First-principles data

BaCdOTe (P63mc) | HSEsol | volume per atom 27 Å³/atom
CuGaGeTe4 (I-4) | r2SCAN+rVV10 | volume per atom 29 Å³/atom
Na2HfF6 (R3) | HSE06 | volume per atom 16 Å³/atom
Sn5Sb2Te8 (P-3m1) | r2SCAN+rVV10 | volume per atom 32 Å³/atom
CaTh2S4 (I-42d) | r2SCAN | volume per atom 22 Å³/atom
Hf5Te4 (I4/m) | r2SCAN | volume per atom 24 Å³/atom
Y2BeO4 (Pnma) | r2SCAN | volume per atom 13 Å³/atom [observed: volume 12.98 Å³/atom (diffraction)]
Lu2Cu(SO4)2(TeO3)2 (P-1) | r2SCAN | volume per atom 14 Å³/atom [observed: volume 13.99 Å³/atom (298 K, diffraction)]